DFT results

| Formula | Space group | System | Functional | Remark | Result | measured |
|---|---|---|---|---|---|---|
| RbKCu4Cl4I2 | Pm | - | PET-MAD-S 1.6 (machine-learned potential) | - | K0 16 GPa | - |
| calcium pyrotantalate | Fd-3m | ε_[111] = +0.8%, uniaxial | PBEsol | - | theoretical band gap 2.35 eV | - |
| wurtzite-stannite MgCu2SiS4 | - | under biaxial strain of -0.75% in the (100) plane | r²SCAN | - | atomic volume 18.4 Å³ per atom | unstrained MgCu2SiS4 (Pmn21): volume 18.83 Å³/atom (293 K, diffraction) |
| Ni6In | R-3 | - | PET-OMat-S (machine-learned potential) | - | C11 276.8 GPa; C12 136.5 GPa; C13 97.32 GPa; C33 274.2 GPa; C44 27.79 GPa | - |
| CaMnAlIn2 | P4/mmm | in the BaMnAlIn2 lattice | rMS-RPBEl | - | DOS spin polarization near EF 21.86 % | - |
| AlB5N6 | P3m1 | - | PBE0@PBE | - | theoretical minimum direct band gap 7.059 eV | - |
| Mn2Ir4TlAl | P4/mmm | - | PBEsol | not the ground state | atomic volume 14.4 Å³ per atom | - |
| SrAg2Sn2 | P4/nmm | - | LDA | doubtful | N(E) within ~0.2 eV of EF 0.469 states/eV per atom | - |
| SnGeSi3 | C2/m | - | PBEsol | doubtful: the gap is so narrow that the bands may be inverted | hole effective mass (harmonic mean over directions) 0.141 m₀ | - |
| bismuth trisulfide | P31c | under biaxial strain of -1.6% in the (0001) plane | HSE06 | - | theoretical minimum direct band gap 1.680 eV; energy difference ΔE with respect to the unstrained lattice 2.490 meV per atom; mean in-plane normal stress in the tension-positive convention -0.902 GPa | Bi2S3 (Pnma): smallest direct gap 1.7 eV (electrodeposited film) |
| Ta2Ir5RuGe4 | I4/mmm | +2.4% biaxial strain in the (001) plane | PBEsol | doubtful | energy difference ΔE with respect to the unstrained lattice 21.20 meV per atom | - |
| CsCl-type NiMn | - | ε_[001] = -1%, uniaxial | v2-sregTM | - | N(E) within ~0.2 eV of EF 0.742 states/eV per atom; mean Fermi velocity ⟨vF⟩ 3.177 10⁵ m/s; DOS spin polarization near EF -61.88 %; maximum atom-resolved spin moment 3.530 μB | - |